Computed values

crystal & space group & case & method & remark & result & measured \\
\hline
CsAgSnCl6 & P312 & neutral Xe interstitial, 27-atom cell, from the pure elements & HSE06 hybrid DFT & - & ΔE$_{f}$ 0.66 eV & - \\
Hg$_{4}$Cd$_{2}$Se$_{3}$Te$_{3}$ & Cm & neutral vacant Te site (next to 1 Cd and 3 Hg), 36-atom supercell, elemental reference states & r2SCAN+D3(BJ) & doubtful: it includes the strain energy of another functional's geometry & ΔE$_{f}$ 1.66 eV & - \\
sphalerite ZnTe & - & W-for-Zn substitution, 1 out of 16 & DFT (PBEsol) & - & computed largest energy gap near the Fermi level 1.095 eV; computed gap between the highest occupied and lowest unoccupied levels 0.291 eV & undoped ZnTe (zincblende, F-43m): band gap 2.28 eV (300 K) \\
PtSi$_{2}$ & Pnnm & (100) slab, t$_{film}$ = 11.3 Å & HSE12+SOC & doubtful: it includes the strain energy of another functional's geometry & surface formation energy 2.19 J/m2 & - \\
BiNiZr & F$\bar{4}$3m & Fe-for-Ni substitution, 1 out of 8 & HSE06 hybrid DFT & - & ΔE$_{sub}$ 1.08 eV & - \\
Ag$_{3}$AsS$_{4}$ & Pmn2$_{1}$ & - & HSE06 hybrid DFT & - & a 7.918 angstrom; unit cell dimension b 6.994 angstrom; cell length c 6.663 angstrom & a = 7.801, b = 6.973, c = 6.567 Å (diffraction, on the paper's own axes) \\
Ga$_{2}$NiRh$_{3}$ & P4/mmm & (110) slab, t$_{film}$ = 4.2 Å & HSE06 hybrid DFT & - & magnetic moment 0.38 μB/atom & - \\
stannite HgCu$_{2}$GeS$_{4}$ & I$\bar{4}$2m & B-for-Cu substitution, 1 out of 8 & HSE06 hybrid DFT & - & computed largest energy gap near the Fermi level 1.142 eV; computed gap between the highest occupied and lowest unoccupied levels 1.142 eV & undoped HgCu2GeS4 (high-temperature orthorhombic, Pmn21): band gap 1.6 eV \\
HfAg$_{2}$RbCsSe$_{4}$ & P2 & Sc-for-Hf substitution, 1 out of 4 & r2SCAN+D3(BJ)-ATM & - & ΔE$_{sub}$ 0.59 eV & - \\
Ag3TeSeS2F & Cm & - & DFT (PBEsol) & - & volume per atom 22.6 A^3/atom & - \\
AlTl$_{8}$ & C2/m & - & DFT-LDA & - & computed E$_{gap}$ 0.00 eV & - \\
CoAuNa$_{2}$O$_{4}$ & Amm2 & - & r2SCAN+rVV10 & not the ground state & volume per atom 13.4 A^3/atom & - \\
PdZrSb & Pnma & (001) slab, t$_{film}$ = 7.9 Å & mBEEF & - & WF 3.75 eV & - \\
V$_{2}$NiO$_{6}$ & Amm2 & (010) slab, t$_{film}$ = 5.3 Å & HSEsol & - & largest local spin magnetic moment μ$_{spin}$ 1.642 Bohr magnetons & - \\
Zr5SnSb2 & C2/c & neutral Zr vacancy (site 1 of 3), 32-atom cell, from the pure elements & r2SCAN+SOC & doubtful: it includes the strain energy of another functional's geometry & ΔE$_{f}$ 1.71 eV & - \\
SrHfPd2 & P4/mmm & neutral Pd vacancy, 32-atom cell & r2SCAN meta-GGA & - & electronic density of states near the Fermi level (within about 0.4 eV) 0.591 states/eV per atom & - \\
PtCo$_{2}$Mo & - & thin film exposing the (100) face, thickness of about 7 Å, with substitution of the outermost Co by Rh & r2SCAN meta-GGA & - & magnetic moment 0.37 μB/atom & - \\
Sn$_{3}$Ag$_{7}$Pd$_{5}$Sb & Pm & Zn-for-Ag substitution (site 6 of 7), 1 out of 14 & HSE06 hybrid DFT & - & electronic density of states near the Fermi level (within about 0.4 eV) 0.314 states/eV per atom & - \\
SnCaSr & Pnma & - & r2SCAN meta-GGA & - & formation energy -0.81 eV per atom & - \\
GaSc$_{3}$N$_{4}$ & Cmmm & - & revM06 & - & computed largest energy gap near the Fermi level 3.338 eV; computed gap between the highest occupied and lowest unoccupied levels 3.338 eV & - \\
Al$_{2}$InTi$_{9}$ & P4/mmm & neutral vacant Al site, 24-atom supercell & MS-B86bl & - & electronic density of states near the Fermi level (within about 0.4 eV) 1.290 states/eV per atom & - \\
VMo2B2 & P4/mbm & (101) surface, 8.2 Å film & r2SCAN+SOC & - & computed E$_{gap}$ 0.00 eV & - \\
AlInSc$_{4}$N$_{6}$ & P2/m & - & LMBJ & - & computed largest energy gap near the Fermi level 1.753 eV; computed gap between the highest occupied and lowest unoccupied levels 1.753 eV & - \\
TiMn$_{2}$Se$_{4}$ & P1 & Sb-for-Se substitution (next to 3 Mn and 1 Ti), 1 out of 20 & HSE06 hybrid DFT & doubtful & net spin magnetic moment per cell 47 Bohr magnetons; largest local spin magnetic moment μ$_{spin}$ 4.476 Bohr magnetons & - \\